DFT results

When Sr2AlFeO6 (space group Fm-3m) is calculated with DFT (LDA) (remark: not the ground state), the E_form is -2.99 eV atom⁻¹. When CaTiPt2Sn (space group I-4m2, no. 119) (using the CaTiPt2Al cell parameters) is calculated with DFT (r2SCAN) (remark: without LO-TO splitting), the highest-frequency Γ mode without LO–TO splitting is 272 1/cm. When unstrained SnO2 (P42/mnm) is measured, the static permittivity is 9 (ceramic). We ran DFT (r2SCAN) on columbite-type tin dioxide (+2.4% (001) biaxial strain) and found that its static k value is 12.3. When TiMoCAs (space group P-6m2, no. 187) is calculated with PET-OMat-S (machine-learned potential), the volume is 13.3 Å3/atom. In experiments on ZnSe (F-43m), the band gap is 2.7 eV (p-type). We ran hybrid DFT (HSE06) on zinc-blende ZnSe (space group F-43m) and found that its calculated E_g is 2.43 eV. We ran hybrid DFT (HSE06) on LuScSe2O6F2 (space group Pm) and found that its calculated E_g is 5.38 eV. When Ba10LaMg (space group I4/mmm, no. 139) is calculated with MACE-MPA-0 (machine-learned potential) (remark: doubtful: it relaxed to a cell whose proportions differ from the given one's by over 8%), the single-crystal elastic constant C44 is 8.76 GPa, the Hill-averaged Poisson ratio is 0.300, the longitudinal acoustic velocity (polycrystalline average) is 2.283 km s⁻¹, the polycrystalline transverse sound velocity is 1.220 km s⁻¹ and the Debye characteristic temperature from elastic data is 105.9 K. When Ra3SrCa2Se3Te3 (space group Cm) is calculated with DFT (r2SCAN), the average distance between Sr and its 6 nearest neighbours is 3.260 Å and the average distance between Ca and its 6 nearest neighbours is 3.187 Å. When MnGa2S2Se2 (space group P1, no. 1) is calculated with r2SCAN+rVV10, the E_form is -0.88 eV atom⁻¹. Experimentally, NbTe2 (C2/m) has a volume of 26.20 Å³/atom (diffraction). We ran r2SCAN+rVV10 on niobium ditelluride (space group R3m, no. 160) and found that its volume is 27.1 Å3/atom. We ran hybrid DFT (HSE06) on Zr2NbC (space group P-6m2, no. 187) and found that its volume is 17.4 Å3/atom. We ran DFT (PBEsol) on ZnRhIn2 (space group P4/mmm, no. 123) and found that its volume is 17.3 Å3/atom. When ordered Sn0.375Ge0.625 (space group Cm, no. 8) is calculated with rSCAN, the density of states within about 0.2 eV of the Fermi energy is 0.041 states/eV per atom. We ran DFT (r2SCAN) on NiAgCu3 (space group R3m) and found that its E_form is 0.14 eV atom⁻¹. We ran DFT (PBEsol) on TaNbCuAl3 (space group R3m, no. 160) and found that its single-crystal elastic constant C44 is 122.9 GPa, its Hill-averaged Poisson ratio is 0.201, its longitudinal acoustic velocity (polycrystalline average) is 6.523 km s⁻¹, its polycrystalline transverse sound velocity is 3.990 km s⁻¹ and its Debye characteristic temperature from elastic data is 534.3 K. We ran hybrid DFT (HSE06) on Co2HfGa (space group P4/mmm, no. 123) (+3% (001) biaxial strain) and found that its calculated E_g is 0.00 eV. We ran SG4 on ordered Sc0.625Al0.375N (space group P4mm, no. 99) and found that its volume is 10.2 Å3/atom. We ran SevenNet-l3i5 (machine-learned potential) on MnCoZn4 (space group P4/mmm) (remark: doubtful: it relaxed to a cell whose proportions differ from the given one's by over 8%) and found that its lowest Γ-point phonon frequency excluding acoustic modes (imaginary reported as negative) is 23.12 1/cm. When RhCu (space group Amm2, no. 38) is calculated with DFT (PBEsol), the calculated E_g is 0.00 eV. When WVS3Se (space group P3m1) is calculated with HSE06+D3(BJ), the magnetic moment per atom is 0.17 μB per atom. When NaK2P (space group Fm-3m, no. 225) is calculated with PET-MAD-S 1.6 (machine-learned potential), the volume is 29.3 Å3/atom. When ZrTiGe2O8 (space group Immm, no. 71) (under 5 GPa pressure) is calculated with PET-OMat-S (machine-learned potential), the lowest Γ-point phonon frequency excluding acoustic modes (imaginary reported as negative) is 18.97 1/cm. When Au2Ga2Se3Te (space group C2, no. 5) is calculated with DFT (PBEsol), the volume is 25.1 Å3/atom. When LaCo2Ga5 (space group Immm, no. 71) is calculated with SevenNet-l3i5 (machine-learned potential), the volume is 17.1 Å3/atom.